DFT results

We ran GGA-PBEsol on ordered Cs$_{0.75}$Rb$_{0.25}$H [Pm$\bar{3}$m, No. 221] and found that its formation energy from the elements is -0.2 eV atom⁻¹.

When a two-dimensional crystal of ordered MoSe$_{0.5}$Te$_{1.5}$ [Pm, No. 6] (1-layer) is calculated with DFT-LDA (remark: doubtful: it includes the strain energy of another functional's geometry), the formation energy from the elements is -0.3 eV atom⁻¹.

When HfGeSi$_{2}$O$_{8}$ [Pmmm, No. 47] is calculated with LAK (remark: doubtful: it includes the strain energy of another functional's geometry), the formation energy from the elements is -2.7 eV atom⁻¹.

When Ta$_{2}$Nb$_{2}$CN$_{3}$ [Cmm2, No. 35] is calculated with GGA-PBE, the formation energy from the elements is -1.0 eV atom⁻¹.

When Mg$_{2}$Bi$_{3}$SbO$_{12}$ [Cmm2, No. 35] is calculated with DFT-LDA (remark: doubtful: it includes the strain energy of another functional's geometry), the formation energy from the elements is -1.8 eV atom⁻¹.

When ScInAl2O6 [Cm] is calculated with GGA-PBEsol, the formation energy from the elements is -2.7 eV atom⁻¹.

When the scandium gallium aluminum nitride ScGaAlN$_{3}$ [P3m1, No. 156] is calculated with r²SCAN, the formation energy from the elements is -1.3 eV atom⁻¹.

When ordered BaSi$_{1.5}$Ge$_{0.5}$ [Imm2, No. 44] is calculated with PET-OMAD-S (machine-learned potential), the formation energy from the elements is -0.4 eV atom⁻¹.

Experimentally, BN (P63mc) has a formation enthalpy of -263.2 kJ/mol (powder, 298.15 K, fluorine bomb calorimetry). When w-BN [P63mc] is calculated with GGA-PBE (remark: doubtful: it includes the strain energy of another functional's geometry), the formation energy from the elements is -1.2 eV atom⁻¹.

When the yttrium scandium gallium oxide YScGa$_{2}$O$_{6}$ [R3, No. 146] is calculated with GGA-PBE (remark: doubtful: it includes the strain energy of another functional's geometry), the formation energy from the elements is -2.6 eV atom⁻¹.

We ran GGA-PBE on the yttrium gallium aluminum nitride Y$_{2}$Ga$_{3}$Al$_{3}$N$_{8}$ [Pm, No. 6] (remark: doubtful: it includes the strain energy of another functional's geometry) and found that its formation energy from the elements is -1.0 eV atom⁻¹.

As measured, MgSiO3 (enstatite, Pbca) has a formation enthalpy of -1546.8 kJ/mol, or -3.2063 eV/atom (298 K). When magnesium metasilicate [C2/m, No. 12] is calculated with TPSS (remark: doubtful: it includes the strain energy of another functional's geometry), the formation energy from the elements is -2.9 eV atom⁻¹.